DFT results

| compound | symmetry | system | method | result | measured |
|---|---|---|---|---|---|
| Ca2MgGe2 | #127 | - | r2SCAN | saturation magnetisation μ_0M_s 0.040 T; spin polarization P at the Fermi energy 23 % | - |
| Ca2NbPt3Ge4 | #115 | - | r2SCAN | electric field gradient V_zz at Ca 0.90 ×10²¹ V/m²; asymmetry parameter of the electric field gradient at Ca 0.60; magnitude of e²qQ/h at the Ca site 0.887 MHz; highest nuclear quadrupole resonance frequency of calcium 0.183 MHz; electric field gradient V_zz at Nb 1.69 ×10²¹ V/m²; asymmetry parameter of the electric field gradient at Nb 0.00 | - |
| rock-salt lead(II) telluride | - | - | r2SCAN+rVV10 shifted to the HSE06 gap | coefficient of direct absorption for 589 nm light 70 per μm; ideal solar conversion efficiency of a 0.5 micron thick PV cell without phonon-assisted absorption 27.7 % | - |
| Zr6NbZn5 | #71 | - | r2SCAN | Re(ε) at 633 nm 5.6; ε″(633 nm) 24 | - |
| Ba2In2O5 | Pmm2 | - | HSE06 | calculated band gap E_g 1.66 eV | Ba2In2O5 (Ima2): optical gap 2.94 eV (at an unstated temperature, by diffuse reflectance spectroscopy, on a polycrystal) |
| Nb3AtBr7 | #156 | - | r2SCAN+rVV10 | hole effective mass m_h* in the (001) plane 7.5 mₑ; hole effective mass along the c axis 15 mₑ | - |
| Cd4Al6O12Te | #217 | - | r2SCAN | enthalpy of formation -2.55 eV/atom | - |
| Cs2N2F | #12 | - | r2SCAN+rVV10 | normalized volume derivative of the magnetic moment, (V/M)(dM/dV) 4.02; bulk modulus −V(∂P/∂V) 21.0 GPa | - |
| ZrSnO4 | #65 | - | r2SCAN shifted to the HSE06 gap | direct absorption edge (α = 1 μm⁻¹) 4.61 eV; calculated E_onset − E_g 0.71 eV; direct absorption edge (α = 10 μm⁻¹) 6.28 eV; coefficient of direct absorption for 589 nm light 0.00 per μm; ideal solar conversion efficiency of a 0.5 micron thick PV cell without phonon-assisted absorption 0.0 % | - |
| Zr2Zn2Ga | #127 | - | r2SCAN | Bader volume averaged over Zr sites 16.3 Å^3; Bader volume averaged over Zn sites 17.9 Å^3; Bader volume averaged over Ga sites 20.9 Å^3 | - |
| CaIn4 | #74 | - | r2SCAN | shortest In–In distance 2.98 Å; Ca–In nearest-neighbor distance 3.33 Å | - |
| Yb2O2(SO4) | C2/c | - | r2SCAN | calculated band gap E_g 0.43 eV | - |
| NaSr2OsO6 | #2 | - | r2SCAN | enthalpy of formation -2.17 eV/atom | - |
| Pu2Br2Cl3 | C2/m | - | r2SCAN+U | saturation magnetisation μ_0M_s 0.68 T; spin polarization P at the Fermi energy 100 % | - |
| Rb2UPuSe6 | #225 | - | r2SCAN+rVV10 | electric field gradient V_zz at Rb 0.19 ×10²¹ V/m²; asymmetry parameter of the electric field gradient at Rb 0.00; magnitude of e²qQ/h at the Rb site 0.612 MHz; highest nuclear quadrupole resonance frequency of rubidium 0.306 MHz; electric field gradient V_zz at Se -2.96 ×10²¹ V/m²; asymmetry parameter of the electric field gradient at Se 0.74 | - |
| La10Si3Sb3 | #189 | 121Sb Mössbauer spectrum | r2SCAN | isomer shift at Sb nuclei (InSb standard) 1.27 mm/s; Sb Mössbauer quadrupole coupling constant e²qQ -2.93 mm/s; electric field gradient V_zz at Sb 6.69 ×10²¹ V/m²; asymmetry parameter of the electric field gradient at Sb 0.30 | - |